DFT results

[r2SCAN with HSE06 band edges] antiperovskite Ca₃BiN (Pm-3m), Bi self-interstitial: unpaired electrons (charge 0) = 1, unpaired electrons (charge -1) = 0.00
[r2SCAN meta-GGA] tetragonal Ag₂MgGeS₄ (I-4), self-localized electron (remark: no self-trapped carrier was found): trapping energy = 0.00 eV
[r2SCAN meta-GGA] Ag2FeSnS4 (I-42m): formation energy = -0.4 eV per atom; vs experiment: formation enthalpy = -345.3 kJ/mol (powder, 298 K, solid-state EMF at 450-514 K)
[r2SCAN meta-GGA] ErPdAs (Pnma), dilute Sb solute (remark: it replaces As; with a chemical potential of -0.84 eV for the replaced atom): heat of solution from its element = -0.09 eV
[r2SCAN meta-GGA] Ca6SnO8 (Fm-3m), neutral O vacancy, site 24e at 0.22 0 0, O-rich: unrelaxed formation energy = 5.89 eV, change of net moment = 0.0 μB
[r2SCAN with HSE06 band edges] rhombohedral indium gallium zinc oxide (R3m), In-site Ir: emission width at 300 K (hole capture at charge 0) = 0.53 eV
[r2SCAN with HSE06 band edges] rhombohedral aluminium carbide, C self-interstitial: transition level above valence band (+4/+2) = 0.08 eV, transition level below conduction band (+4/+2) = 2.08 eV, transition level above valence band (+2/+1) = 0.34 eV, transition level below conduction band (+2/+1) = 1.82 eV, transition level above valence band (+1/0) = 0.92 eV, transition level below conduction band (+1/0) = 1.24 eV
[r2SCAN+rVV10 with HSE06 band edges] orthorhombic antimony triselenide (Pnma), Sb-site Al, site 4c at 0.25 0.25 0.44, in the growth that favours it most (remark: further charges may be stable; The perfect crystal gains by a distortion that a defect or a carrier set off in another calculation, so it is probably unstable at 0 K, and these numbers are for the undistorted form): formation energy with Fermi level in mid gap = 1.01 eV
[HSE06 hybrid DFT] monoclinic CdSiAsP (Cc), Cd-site In: transition level above valence band (+1/0) = 1.79 eV, transition level below conduction band (+1/0) = 0.03 eV
[r2SCAN+rVV10 with HSE06 band edges] In3AsSe6 (P-1), In vacancy, site 2i at 0.24 0.68 0.28, in the growth that favours it most (remark: further charges may be stable): formation energy with Fermi level in mid gap = 0.41 eV
[r2SCAN+rVV10] monoclinic C₅H₄N₂O₅Pb (P2₁/c), (001)-oriented surface, terminated by H (out of CHON) over CON (out of CHON), C₃O, CO₂N, H, PbH₂O, PbH₂O, H, CO₂N, C₃O, CHON, CHON and C₃O, from the bulk band edges: electron affinity = 3.4 eV
[HSE06 hybrid DFT] K2U3O8(IO3)4 (P-1), (010) surface, ending in O over O and K, from the bulk band edges: ionization energy = 8.4 eV
[r2SCAN meta-GGA] tetragonal CaLaCuAl₇ (P4mm), (112)-oriented surface, terminated by a half layer of Al over CuAl: work function = 4.0 eV
[r2SCAN+U+rVV10] Rb2WCl6 (C2/m), (110) surface, ending in RbCl3 over W, from the bulk band edges: ionization energy = 6.0 eV
[r2SCAN meta-GGA] monoclinic HfTa₅C₄ (C2/m), (20-1)-oriented surface, terminated by a half layer of Ta over 2 C: work function = 4.0 eV
[r2SCAN+rVV10] GaS (R3m): exfoliation energy = 15.4 meV/Å², exfoliation energy = 43 meV/atom, layer ionisation energy = 6.49 eV, layer electron affinity = 3.69 eV